[Stillinger-Weber (force field)] orthorhombic ordered ZnSe₀.₂Te₀.₈ (Imm2, #44): average volume per atom = 27 Å^3/atom
[SevenNet-l3i5 (machine-learned potential)] CdZn3SSe3 (R3m), -2% uniaxial strain along [1-100]: average volume per atom = 24 Å^3/atom
[MACE-MPA-0 (machine-learned potential)] RhCo4 (I4/mmm): average volume per atom = 12 Å^3/atom
[DFT-PBEsol] monoclinic Sn₂Ge₅Se₇ (C2/m, #12): average volume per atom = 23 Å^3/atom
[DFT-PBEsol] monoclinic AlNbO₄ (P2/c, #13): average volume per atom = 10 Å^3/atom
[PET-OMAD-S+D3(BJ) (machine-learned potential)] orthorhombic In₂AlAsSb₂ (Imm2, #44), +2.4% (100) biaxial strain: average volume per atom = 30 Å^3/atom
[DFT (LDA)] orthorhombic ordered Ge₀.₅Sn₀.₅O₂ (Cmmm, #65), +3% [010] uniaxial strain: average volume per atom = 11 Å^3/atom
[DFT-PBEsol] tetragonal ordered Sn₀.₅Ge₁.₅Pb (I4̄m2, #119): average volume per atom = 31 Å^3/atom
[DFT-PBEsol] orthorhombic CdCuZnTe₃ (Imm2, #44), +1% [010] uniaxial strain: average volume per atom = 29 Å^3/atom
[PBE+U] orthorhombic Rb₄MnFe₃F₁₂ (Cmmm, #65): average volume per atom = 16 Å^3/atom
[DFT-PBE] tetragonal SrCaMn₂Bi₄ (P4mm, #99), -1.2% [100] uniaxial strain (remark: not the ground state): average volume per atom = 29 Å^3/atom
[DFT-PBE] trigonal Zr₃WMo₂N₆ (P3m1, #156), external pressure of 15 GPa: average volume per atom = 11 Å^3/atom
[DFT-r2SCAN] monoclinic TiVSi₄ (P2/c, #13), -2% [100] uniaxial strain: average volume per atom = 13 Å^3/atom
[AM05] monoclinic SiO₂ (C2/c, #15), +0.8% (010) biaxial strain: average volume per atom = 16 Å^3/atom [measured: unstrained SiO2 (C2/c): volume = 17.22 Å³/atom (diffraction)]
[DFT-PBE] monoclinic MgZnSiSe₄ (C2/m, #12): average volume per atom = 24 Å^3/atom
[PBE+U] orthorhombic Mg₂FeV₂O₈ (Cmce, #64): average volume per atom = 12 Å^3/atom